C5H9Br4FeN2 (P21): calculated and measured properties

### Volume
| source | value | notes |
|---|---|---|
| r2SCAN+rVV10 | 14.48 Å³/atom | calculated |
| experiment | 15.59 Å³/atom | 298 K, diffraction |